trigonal NbWOs6 (P-3m1)
functional: r2SCAN meta-GGA
mean density of states in a window of roughly ±0.4 eV centred on E_F: 0.881 states/eV per atom

Cs4CdSc2Cl12 (R-3m)
functional: HSE06 hybrid DFT
remark: doubtful
orientationally averaged effective hole mass (harmonic average): 1.991 m₀

tetragonal Au2AlBSe4 (I-4)
functional: DFT (PBEsol)
mass density: 7.346 g/cc
⟨d_NN⟩: 2.244 Å
lattice parameter along the a axis: 5.670 Å
c-axis lattice parameter: 10.51 Å
⟨d_NN⟩ (Au site, 4-fold coordination): 2.577 Å

rhombohedral Ta2W3 (R-3m), -4.5% [0001] uniaxial strain
functional: r2SCAN meta-GGA
lattice parameter along the a axis: 4.618 Å
c-axis lattice parameter: 13.30 Å
mass density: 18.53 g/cc
⟨d_NN⟩: 2.650 Å
shortest Ta–neighbor distance in the first coordination shell: 2.660 Å
distance from tantalum to the furthest atom in its first coordination sphere: 2.820 Å

tetragonal HfPdAu (I4mm)
functional: HSE06 hybrid DFT
remark: without LO-TO splitting
maximum zone-center phonon frequency (no LO-TO splitting): 170 cm⁻¹

MgPd4Zn2Ga (Cmmm), at 8 GPa
functional: r2SCAN meta-GGA
distance from zinc to the furthest atom in its first coordination sphere: 3.004 Å
ΔV/V_0: -4.700 %

tetragonal ScTiPd6 (P4/mmm), ε_biax = -2% in the (001) plane
functional: DFT (PBEsol)
calculated band-gap energy: 0.00 eV

monoclinic KRuO3 (P21/m)
functional: TPSS
mean density of states in a window of roughly ±0.2 eV centred on E_F: 0.434 states/eV per atom
spin polarization near the Fermi level: 92.96 %
largest local spin magnetic moment μ_spin: 0.601 Bohr magnetons

cubic CaTcF6 (Fm-3m)
functional: WC
remark: doubtful: the average over energy may be far from the value at the Fermi level itself, and can even change the other way
mean density of states in a window of roughly ±0.2 eV centred on E_F: 1.876 states/eV per atom

trigonal ordered WPbS2.5Se1.5 (P3m1), P = 1.5 GPa
functional: r2SCAN+rVV10
volume: 21.5 Å³/atom

MnGeO2 (Cmc21), +1% biaxial strain in the (010) plane
functional: r2SCAN+rVV10
net magnetization: 0.00 μ_B/atom

orthorhombic SrN6 (Fddd)
functional: DFT (PBEsol)
Debye characteristic temperature from elastic data: 348.8 K

LiCd2GaS4 (I-42m)
functional: TASK
calculated smallest direct gap: 3.532 eV

cubic LiLuNiPb (F-43m), ε_biax = +0.5% in the (001) plane
functional: HSE06 hybrid DFT
remark: doubtful
effective mass of electrons: 0.48 m₀

SbAl4N2As3 (I-4m2)
functional: r2SCAN meta-GGA
formation energy per atom: -0.44 eV/atom

orthorhombic ordered TaAs0.5P0.5 (Imm2), Imm2 configuration, 33% heteroatomic pairs
functional: r2SCAN meta-GGA
calculated band-gap energy: 0.00 eV

tetragonal Al3N2As (I-4m2), ε_biax = +1.5% in the (001) plane
functional: r2SCAN meta-GGA
volume: 13.8 Å³/atom

monoclinic Ga3SbSe2Te4 (Pm)
functional: r2SCAN+D3(BJ)
remark: doubtful
extinction coefficient at 589 nm: 1.418

cubic Rb2LiPF6 (Fm-3m)
functional: HSE06 hybrid DFT
remark: doubtful
orientationally averaged effective hole mass (harmonic average): 2.546 m₀

orthorhombic Nb5Pb (Cmmm)
functional: HSE06 hybrid DFT
mean density of states in a window of roughly ±0.2 eV centred on E_F: 0.631 states/eV per atom

hexagonal molybdenum(IV) telluride (P63mc), in the ZrTe2 lattice
functional: r2SCAN+rVV10
calculated band-gap energy: 0.00 eV
measured: unstrained MoTe2 (2H hexagonal, P63/mmc): band gap 0.83 eV

La2AsPO8 (I-4)
functional: HSEsol
calculated band-gap energy: 6.38 eV

monoclinic zirconium triselenide (P21/m), +0.8% [001] uniaxial strain
functional: HSE06+D3
calculated smallest direct gap: 1.359 eV
E(ε) − E(0): 0.085 meV atom⁻¹
uniaxial stress (tension positive): 0.195 GPa

MnNi5In4 (P4/mmm)
functional: DFT (PBEsol)
mass density: 9.401 g/cc
⟨d_NN⟩: 2.630 Å
lattice parameter along the a axis: 3.056 Å
c-axis lattice parameter: 15.28 Å
⟨d_NN⟩ (In site, 8-fold coordination): 2.682 Å

Pt2AlSi (P21/m)
functional: DFT (PBEsol)
formation energy per atom: -0.87 eV/atom

orthorhombic TaCu6Al5 (Cmmm)
functional: MACE-MPA-0 (machine-learned potential)
formation energy per atom: -0.13 eV/atom

RePd2Co (I4/mmm)
functional: HSE12
mean density of states in a window of roughly ±0.2 eV centred on E_F: 0.477 states/eV per atom
⟨v_F⟩: 5.776 10⁵ m/s

tetragonal Nb8Mo (I4/mmm)
functional: GFN1-xTB (tight binding)
elastic stiffness coefficient c44: 46.04 GPa
polycrystalline Poisson's ratio ν (Hill average): 0.325

monoclinic Ga2Al2NP3 (Cm), +2% biaxial strain parallel to (100), zero out-of-plane strain
functional: HSE06 hybrid DFT
calculated band-gap energy: 1.18 eV

SbNiF6 (R-3), at 1.5 GPa
functional: BLYP+SOC
calculated band-gap energy: 0.00 eV

CaGaAsO (P63mc)
functional: SevenNet-l3i5 (machine-learned potential)
G_H: 26.02 GPa
VRH-averaged elastic modulus E: 67.41 GPa
elastic stiffness coefficient c11: 104.2 GPa
elastic stiffness coefficient c12: 48.79 GPa
elastic stiffness coefficient c13: 30.61 GPa
elastic stiffness coefficient c33: 77.12 GPa

CdTe (Pm-3m)
functional: WC
mean density of states in a window of roughly ±0.2 eV centred on E_F: 0.758 states/eV per atom
⟨v_F⟩: 7.511 10⁵ m/s